Simulation summary

We ran HSE06 on InGaS3 (Cmc21, No. 36) and found that its theoretical least direct gap is 2.77 eV and its theoretical band gap with spin-orbit coupling is 2.61 eV. Measurements on InGaS3 (P61) find a band gap of 2.73 eV (imaging spectroscopic ellipsometry).